{"compound": "CdSnSe2", "space_group": "R-3m, #166", "system": "neutral Cd vacancy (V_Cd), Cd-rich", "method": "r2SCAN", "formation enthalpy [eV]": 0.91}
{"compound": "NaBiTe2", "space_group": "R-3m, #166", "method": "r²SCAN+rVV10", "density [g/cm^3]": 6.27, "E_hull (compound itself excluded from the hull) [meV per atom]": -62, "cohesive energy [eV per atom]": 2.82}
{"compound": "AgScHfSe4", "space_group": "Imma, #74", "method": "HSE06", "theoretical smallest valence-to-conduction band separation at the same k-point [eV]": 1.15, "theoretical fundamental gap including spin–orbit effects [eV]": 1.05, "density [g/cm^3]": 6.08, "E_hull (compound itself excluded from the hull) [meV per atom]": -5}
{"compound": "η-Hf4Co2N", "method": "r2SCAN", "volume [Å^3/atom]": 15.4}
{"compound": "Zn2(CO3)(OH)2", "space_group": "P21/c, #14", "method": "r2SCAN", "modulus of elasticity in shear [GPa]": 36, "Young's modulus (Y) [GPa]": 95}
{"compound": "Zn2PBr", "space_group": "Pna21, #33", "method": "HSE06", "theoretical smallest valence-to-conduction band separation at the same k-point [eV]": 2.80, "theoretical fundamental gap including spin–orbit effects [eV]": 2.77, "density [g/cm^3]": 4.15, "E_hull (compound itself excluded from the hull) [meV per atom]": 4}
{"compound": "V6Cu7Al(001) surface", "space_group": "C2/m, #12", "method": "RPBE", "remark": "on (001), C next to Cu, O to Al and Cu", "RPBE activation energy for CO2 dissociation from the gas phase [eV]": 0.38, "ΔE‡(CO2* dissociation, RPBE) [eV]": 0.55, "RPBE transition-state energy for CO2 dissociation [eV]": 0.38, "RPBE energy of CO2 fragments coadsorbed on neighboring sites [eV]": -0.27}
{"compound": "CdBeTe2", "space_group": "Pna21, #33", "method": "a fit to the RPA's screening (on r²SCAN's bands)", "range-separation parameter [Å⁻¹]": 1.18}
{"compound": "Na4Fe5Ge4Si3O24", "space_group": "P1", "system": "(1-10) surface, on: anion", "method": "r²SCAN+U", "E_ads(H) on an anion [eV]": -2.38}
{"compound": "ordered BeSn0.5Si0.5P2", "space_group": "I-4, #82", "method": "r²SCAN+rVV10", "modulus of elasticity in shear [GPa]": 63, "Young's modulus (Y) [GPa]": 154}
{"compound": "W6Al2C5", "space_group": "P63/mmc", "method": "r2SCAN", "modulus of elasticity in shear [GPa]": 204, "Young's modulus (Y) [GPa]": 494}
{"compound": "SrPb2Cd2S3F4", "space_group": "C2, #5", "method": "r2SCAN", "density [g/cm^3]": 5.95, "E_hull (compound itself excluded from the hull) [meV per atom]": 31, "cohesive energy [eV per atom]": 3.88}
{"compound": "YFe11Si", "space_group": "Imm2, #44", "method": "PBEsol", "net magnetization [μB/atom]": 1.56}
{"compound": "K3Bi2(PO4)3", "space_group": "C2/c, #15", "method": "r2SCAN", "bulk modulus [GPa]": 55}
{"compound": "Zn13Sb2O16F4", "space_group": "I-4, #82", "system": "ion: Mn2+", "method": "a hybrid's calculation of manganese's light (HSE06 ΔSCF on r²SCAN+U's structure, scaled to measurement)", "Mn²⁺ emission energy [eV]": 2.29}
{"compound": "Th6Pd16Al7", "space_group": "Fm-3m, #225", "system": "H interstitial (H_i)", "method": "r2SCAN", "interstitial hydrogen binding energy [eV]": 0.85, "ΔV_rel(H_i) [Å3]": 1.6, "H-induced change in net cell magnetic moment (one atom added) [μ_B]": 0.00}